First-principles data

| formula | space group | system | method | remark | result | measured |
|---|---|---|---|---|---|---|
| InAlN$_2$ | P3m1, trigonal | (11$\bar{2}$0) face, 8.3 Å thick | DFT (PBE) | doubtful: it includes the strain energy of another functional's geometry | γ$_{surf}$ 1.40 J m⁻² | - |
| β-Ga2O3 | C2/m | - | DFT (PBEsol) | - | E$_f$ -1.97 eV per atom | formation enthalpy -1089.1 kJ/mol (monoclinic, 298 K) |
| 3R-MoS$_2$ | - | nanosheet, N = 2 layers | DFT (PBEsol) | doubtful | IP 5.51 eV | MoS2 (2H monolayer, P63/mmc): ionisation energy 6.02 eV (monolayer, UPS) |
| Ge$_3$Sn | P$\bar{3}$m1, trigonal | (10$\bar{1}$0) face, 14.4 Å layer with hydrogen surface passivation | hybrid DFT (HSE06) | - | IP 4.58 eV | - |
| MgPt$_2$Al | P2$_1$, monoclinic | (001) face, 10.0 Å thick | rev-vdW-DF2 | - | theoretical energy gap 0.00 eV | - |
| WReB | Fmmm | (110) surface, 4.0 Å film | DFT (PBE) | - | γ$_{surf}$ 3.12 J m⁻² | - |
| ZrSnS2Se2 | Pm | sheet, 1 layer | optB88-vdW | - | DOS within ~0.2 eV of E$_F$ 0.186 states/eV per atom | - |
| RuSeTe | Pmn2$_1$, orthorhombic | (100) face, 9.8 Å thick | optB86b-vdW | doubtful: it includes the strain energy of another functional's geometry | γ$_{surf}$ 1.38 J m⁻² | - |
| Mg$_2$Ag$_3$In$_3$ | P$\bar{6}$m2, hexagonal | neutral native Ag interstitial, 24-atom host supercell, chemical potentials taken from the elemental phases | DFT (PBEsol) | doubtful: it includes the strain energy of another functional's geometry | formation energy 0.60 eV | - |
| Zn$_5$S$_3$Se$_2$ | C2, monoclinic | (100) face, 13.0 Å thick | DFT-LDA | doubtful: it includes the strain energy of another functional's geometry | γ$_{surf}$ 1.05 J m⁻² | - |
| Hf2TeSe3 | P-3m1 | - | DFT (r2SCAN) | doubtful: the average over energy may be far from the value at the Fermi level itself, and can even change the other way | DOS within ~0.4 eV of E$_F$ 0.063 states/eV per atom | - |
| TiNb$_3$C$_4$ | Pm$\bar{3}$m, cubic | - | DFT (PBEsol) | - | theoretical energy gap 0.00 eV | - |
| Mo$_2$GaC MAX phase | - | neutral Mo-on-Ga antisite defect, 32-atom host supercell, chemical potentials taken from the elemental phases | PET-OMat-S (machine-learned potential) | - | formation energy 1.25 eV | - |
| MnFe$_2$Co | P4mm, tetragonal | (110) face, 6.0 Å thick | DFT (r2SCAN) | - | DOS within ~0.2 eV of E$_F$ 0.808 states/eV per atom; spin polarization ratio near the Fermi energy -55.66 %; maximum site-projected spin moment 3.730 Bohr magnetons | - |
| In$_2$GaSb$_2$As | Cm, monoclinic | (010) face, 9.0 Å thick | DFT (PBEsol) | - | electron affinity 3.79 eV | - |
| GaAl4As5 | Cm | (010) surface, 6.0 Å film | DFT (PBE) | - | theoretical energy gap 0.39 eV | - |
| Ca$_3$Ag$_3$SbP$_2$ | P$\bar{6}$2m, hexagonal | - | r²SCAN+D3(BJ) | - | mean atomic volume 21.1 Å3/atom | - |
| AgInTe$_2$ | R3m, rhombohedral | (11$\bar{2}$0) face, 9.3 Å thick | DFT (PBE) | - | IP 5.01 eV | - |
| 3R-WS$_2$ | - | nanosheet, N = 2 layers | rev-vdW-DF2 | doubtful | electron affinity 3.98 eV | - |
| CuPt-ordered In$_2$PAs | R3m, rhombohedral | neutral In-on-P antisite defect, 28-atom host supercell, chemical potentials taken from the elemental phases | DFT (PBE) | doubtful: it includes the strain energy of another functional's geometry | formation energy 2.64 eV | - |
| SnGeSi4 | Imm2 | - | DFT (PBEsol) | - | G$_{Hill}$ 50.25 GPa; E$_{Hill}$ 124.1 GPa; Poisson's ratio (Hill) 0.235; H$_V$ (empirical estimate) 7.588 GPa; v$_L$ (polycrystal) 6.229 km s⁻¹; v$_t$ (polycrystal) 3.665 km s⁻¹ | - |
| RhPb2 | I4/mcm | - | DFT (PBE) | - | DOS within ~0.2 eV of E$_F$ 0.542 states/eV per atom | - |
| α-MnTe | P6$_3$/mmc, hexagonal | (10$\bar{1}$0) face, 11.0 Å thick | DFT (PBE) | not the ground state | work function φ 4.67 eV | MnTe (P63/mmc): work function 5.14 eV (film, UPS) |
| AlNbAs$_2$Br$_2$ | Pm, monoclinic | - | PBE+D3(BJ) | doubtful: the gap is so narrow that the bands may be inverted | direction-averaged hole mass m$_h$ (harmonic mean) 0.686 m_0 | - |
| Mn$_3$O$_4$ | I4$_1$/amd, tetragonal | Cd atom occupying a Mn lattice site (site 1 of 2), 1 of 12 replaced | DFT (PBEsol) | - | a-axis length 5.702 angstrom; c 9.504 angstrom; average distance from the impurity site to the 4 nearest atoms 2.143 angstrom; relative change in volume per atom 2.652 % | - |
| GeSiP2 | Cm | sheet, 2 layers | PBE0@PBE | - | theoretical smallest direct gap 2.252 eV | - |
| In$_2$SeS | R3m, rhombohedral | nanosheet, number of layers: 1 | PET-MAD-S 1.6+D3(BJ) (machine-learned potential) | - | cleavage energy E$_{cl}$ 0.31 J m⁻² | - |
| W$_2$B | I4/mcm, tetragonal | Mo atom occupying a W lattice site, 1 of 16 replaced | DFT-LDA | - | DOS within ~0.4 eV of E$_F$ 0.555 states/eV per atom | - |
| FeNiB$_2$ | Pmn2$_1$, orthorhombic | (010) face, 10.2 Å thick | SevenNet-0 (machine-learned potential) | - | γ$_{surf}$ 1.55 J m⁻² | - |
| MoCo | P4/mmm, tetragonal | (101) face, 17.0 Å thick | DFT (PBE) | doubtful: it includes the strain energy of another functional's geometry | γ$_{surf}$ 2.56 J m⁻² | - |
| NaGeNO | Pca21 | (100) surface, 5.6 Å film | DFT (PBEsol) | - | IP 5.61 eV | - |
| CoNi$_2$Al$_2$ | Imm2, orthorhombic | (010) face, 5.3 Å thick | DFT (PBE) | - | avg. NN distance r$_{NN}$ 2.434 angstrom; separation of the film's two opposite outermost atomic planes 3.791 angstrom; minimum nearest-neighbour distance 2.370 angstrom | - |